Formula, Space group, System, Method, Remark, Result, expt.
InAl2BN4, P-42m, under an applied pressure of 7.5 GPa, r2SCAN, -, lattice constant a 4.336 Å; lattice constant c 4.223 Å; density 4.929 g/cm³; mean distance to the nearest neighbour 1.758 Å; shortest distance from Al to its first shell of neighbours 1.892 Å; longest distance from Al to its first shell of neighbours 1.892 Å, -
In3Ga2Sb5, Cm, -, r2SCAN, -, lattice constant a 14.98 Å; lattice constant b 4.515 Å; lattice constant c 11.05 Å; density 5.576 g/cm³; mean distance to the nearest neighbour 2.710 Å; β of the conventional cell 119.5 °, -
Co2GaGe, Fm-3m, -, r2SCAN, -, lattice constant a 5.734 Å; density 9.166 g/cm³; mean distance to the nearest neighbour 2.483 Å, -
SbH, P2_1/m, -, rev-vdW-DF2, doubtful, lattice constant a 4.591 Å; lattice constant c 4.679 Å, -
Ca2IrPtN2, Pmmm, -, r2SCAN, -, lattice constant a 3.711 Å; lattice constant b 3.782 Å; lattice constant c 7.139 Å; density 8.212 g/cm³; mean distance to the nearest neighbour 2.109 Å, -
AlAs, P42/mnm, -2.4% uniaxial strain along [110], r2SCAN, -, lattice constant a 6.840 Å; lattice constant c 4.054 Å; density 3.571 g/cm³; mean distance to the nearest neighbour 2.436 Å; shortest distance from As to its first shell of neighbours 2.430 Å; longest distance from As to its first shell of neighbours 2.467 Å, unstrained AlAs (F-43m): density = 3.7 g/cm³
Cd4ZnS4Se, R3m, +1.2% biaxial strain in the (0001) plane, r2SCAN, -, lattice constant a 4.172 Å; lattice constant c 50.12 Å; density 4.762 g/cm³; mean distance to the nearest neighbour 2.500 Å; shortest distance from Zn to its first shell of neighbours 2.332 Å; longest distance from Zn to its first shell of neighbours 2.519 Å, -
TiPtS3Se, P3m1, +1.6% biaxial strain in the (0001) plane, r2SCAN+D3(BJ), -, lattice constant a 3.579 Å; lattice constant c 10.91 Å; density 5.737 g/cm³; mean distance to the nearest neighbour 2.443 Å; shortest distance from Pt to its first shell of neighbours 2.404 Å; longest distance from Pt to its first shell of neighbours 2.474 Å, -
Al3NPAs, Imm2, "biaxial ε_∥ = -3%, (001) plane", r2SCAN, -, lattice constant a 3.567 Å; lattice constant b 3.570 Å; lattice constant c 15.66 Å; density 3.345 g/cm³; mean distance to the nearest neighbour 2.162 Å; shortest distance from N to its first shell of neighbours 2.003 Å, -
Mg2V2O7, P-1, -, r2SCAN, -, lattice constant a 4.930 Å; lattice constant b 5.407 Å; lattice constant c 10.59 Å; density 3.285 g/cm³; mean distance to the nearest neighbour 1.757 Å; shortest distance from O to its first shell of neighbours 1.632 Å, "a = 4.928, b = 5.416, c = 10.67 Å (powder X-ray diffraction, on the paper's own axes), density = 3.1 g/cm³ (triclinic)"
CaWS4, I4_1/a, -, HSE06, -, lattice constant a 6.198 Å; lattice constant c 15.39 Å; density 3.957 g/cm³; mean distance to the nearest neighbour 2.317 Å, -
In4N2PAs, I-4, -, r2SCAN, -, lattice constant a 5.529 Å; lattice constant c 10.76 Å; density 5.990 g/cm³; mean distance to the nearest neighbour 2.291 Å; mean distance from In to its 2 nearest neighbours 2.196 Å, -
CuGaS2, R-3m, -, HSE06, -, lattice constant a 3.611 Å; lattice constant c 20.66 Å; density 4.215 g/cm³; mean distance to the nearest neighbour 2.224 Å; mean distance from Ga to its 6 nearest neighbours 2.455 Å, "CuGaS2 (gallite, I-42d): density = 4.35 g/cm³ (calculated from X-ray cell)"
La6Pb3O2, I4/mmm, -, r2SCAN, -, lattice constant a 4.938 Å; lattice constant c 26.81 Å; density 7.554 g/cm³; mean distance to the nearest neighbour 2.733 Å, -
GaSe2, P1, -, r2SCAN, -, lattice constant a 3.883 Å; lattice constant c 7.100 Å; density 4.827 g/cm³; mean distance to the nearest neighbour 2.380 Å; mean distance from Se to its 2 nearest neighbours 2.413 Å, -
LiInTe2, P-3m1, under an applied pressure of 2 GPa, HSE06, -, lattice constant a 4.175 Å; lattice constant c 6.771 Å; density 6.124 g/cm³; mean distance to the nearest neighbour 2.941 Å; shortest distance from In to its first shell of neighbours 2.954 Å; longest distance from In to its first shell of neighbours 2.954 Å, "LiInTe2 (tetragonal, I-42d) at ambient pressure: density = 4.87 g/cm³"
Sr2AuP, R-3m, -, r2SCAN, -, lattice constant a 4.519 Å; lattice constant c 21.40 Å; density 5.308 g/cm³; mean distance to the nearest neighbour 3.096 Å, -
orthorhombic LaInO3, Pnma, uniaxial strain ∥ [100]: -2.25%, r2SCAN, -, lattice constant a 5.816 Å; lattice constant b 8.316 Å; lattice constant c 5.782 Å; density 7.166 g/cm³; mean distance to the nearest neighbour 2.205 Å; shortest distance from O to its first shell of neighbours 2.151 Å, "LaInO3 (Pnma): a = 5.94, b = 8.216, c = 5.723 Å (295 K, diffraction, on the paper's own axes)"
AuAsTe4, C2/m, uniaxial strain ∥ [100]: +1.5%, PBEsol, -, lattice constant a 12.79 Å; lattice constant b 4.163 Å; lattice constant c 7.131 Å; density 8.278 g/cm³; mean distance to the nearest neighbour 2.831 Å; shortest distance from Au to its first shell of neighbours 2.807 Å, -
Cr2MoVN4, P3m1, +2.4% biaxial strain in the (0001) plane, r2SCAN, -, lattice constant a 2.826 Å; lattice constant c 10.42 Å; density 7.076 g/cm³; mean distance to the nearest neighbour 2.076 Å; shortest distance from N to its first shell of neighbours 2.046 Å; longest distance from N to its first shell of neighbours 2.141 Å, -
Ru2IrAg, Pmmm, -, r2SCAN, -, lattice constant a 2.694 Å; lattice constant b 3.874 Å; lattice constant c 5.597 Å; density 14.28 g/cm³; mean distance to the nearest neighbour 2.618 Å, -
ScGaAlN3, I4mm, under an applied pressure of 2.5 GPa, r2SCAN, -, lattice constant a 3.045 Å; lattice constant c 12.61 Å; density 5.221 g/cm³; mean distance to the nearest neighbour 2.024 Å; shortest distance from Al to its first shell of neighbours 1.972 Å; longest distance from Al to its first shell of neighbours 2.153 Å, -
PdIn, Pm-3m, "biaxial ε_∥ = +1%, (111) plane", r2SCAN, -, lattice constant a 3.278 Å; density 10.43 g/cm³; mean distance to the nearest neighbour 2.801 Å; shortest distance from Pd to its first shell of neighbours 2.801 Å; longest distance from Pd to its first shell of neighbours 2.851 Å; strain normal to the (111) plane -0.985 %, "unstrained PdIn (B2, Pm-3m): a = 3.25 Å"
Mg4SSe3, Pm-3m, at 9 GPa, r2SCAN, -, lattice constant a 5.216 Å; density 4.285 g/cm³; mean distance to the nearest neighbour 2.608 Å; shortest distance from S to its first shell of neighbours 2.608 Å; longest distance from S to its first shell of neighbours 2.608 Å; change in volume -9.877 %, -